With r2SCAN, we obtain for HoIr (Pm3̄m) a volume of 19.4 Å³ per atom. Measurements on it find a volume of 19.36 Å³/atom (diffraction). With r2SCAN+U, we obtain for Mg₂₄Zn₄V₃MoO₃₂ (P4/mmm) (remark: the magnetic order is undecided) a magnetic moment of 0.02 μB per atom. Calculations on the (110) surface of In2VO5 (Pna21) with r2SCAN+U yield an adsorption energy of H2O on a metal or metalloid ion of -1.24 eV, an adsorption energy of NH3 on a metal or metalloid ion of -1.15 eV and an adsorption energy of H2O on a metal or metalloid ion less that of NH3 of -0.09 eV. Calculations on a neutral oxygen vacancy defect (Vac_O) in Ba₈BiZn₄W₃O₂₄ (Pm3̄m) with r2SCAN yield a change of the net moment by a vacancy of 0.00 μB. Calculations on In11P8Te4 (P-42m) with r2SCAN+rVV10 yield a magnetic moment of 0.00 μB per atom. With the study of a defect (r2SCAN+rVV10, against HSE06's band edges), we obtain for interstitial hydrogen (Hᵢ) in Cu₃Hg₂I₇ (C222₁) a defect's formation energy in mid-gap, under the growth that favours it of 1.87 eV. Calculations on the (100) face of PtCu (Fd3̄m) with r2SCAN yield a work function of 5.23 eV. With LDA, we obtain for the (13-1) surface of Zr2ZnN (C2/m) a work function of 3.57 eV. With r2SCAN, we obtain for Ag2MgGeS4 (I-42m) a shear modulus of 17 GPa and a Young's modulus of 47 GPa. Calculations on Zn4TiW3O12 (Cm) with r2SCAN yield a bulk modulus of 185 GPa. Calculations on Rb₂LaTi₂O₆F (I4/mmm) with HSE06 yield a formation energy of -3.06 eV per atom. With r2SCAN+rVV10, we obtain for InSbSe₃ (P2₁/m) a calculated least direct gap of 0.11 eV. When InSbSe3 (Pnma) is measured, the band gap is 0.92 eV (optical measurement). With r2SCAN, we obtain for Ru4ZnSi3 (Im-3m) a bulk modulus of 267 GPa. Calculations on a beryllium atom occupying an aluminum lattice site (Be_Al) in Al₆TeO₁₂ (R3̄) with derived from HSE06, and from the study of a defect (r2SCAN, against HSE06's band edges, with one trapped carrier's self-interaction removed) yield a distance of the dopant's acceptor level from the nearer band edge of 1.98 eV. Calculations on the (103) face of Sc₃GeS₂ (Immm) with r2SCAN yield a work function of 3.40 eV. With r2SCAN+rVV10, we obtain for K2Zn7Sn2As8 (P-4m2) a density of 5.19 g/cm³ and a cohesive energy of 2.69 eV/atom. Calculations on β-SO₃ (ion: H, by: interstitial, directions: 3) with a search for hops corrected in HSE06 (with a learned potential, which alone relaxed some or all structures) yield a migration barrier for interstitial H in all three directions, by HSE06 of 0.91 eV. With HSE06, we obtain for Cu4Si4As4SeS3 (Pm) a calculated band gap of 1.22 eV. Calculations on GeSi4H2Cl (C2/m) with HSE06 yield a calculated least direct gap of 2.16 eV and a calculated band gap with spin-orbit coupling of 1.88 eV. Calculations on KSbP₂S₆ (P2₁) with r2SCAN yield a magnetic moment of 0.00 μB per atom. Calculations on Zn₂PdO₄ (P4₁22) with HSE06 yield a volume of 10.9 Å³ per atom. With r2SCAN, we obtain for cubic pyrochlore Tm₂Ge₂O₇ a density of 8.36 g/cm³. With vdW-DF-cx, we obtain for K2Sr7Te8 (P-3m1) a volume of 37.1 Å³ per atom. Calculations on La₄MgBi₂ (I4̄2d) with r2SCAN yield a largest atomic moment of 0.12 μB, a magnetisation of 0.00 T, a size of the spin polarisation at Fermi level of 0.00 % and a lead of parallel spins over the best other order of -6 meV per magnetic atom.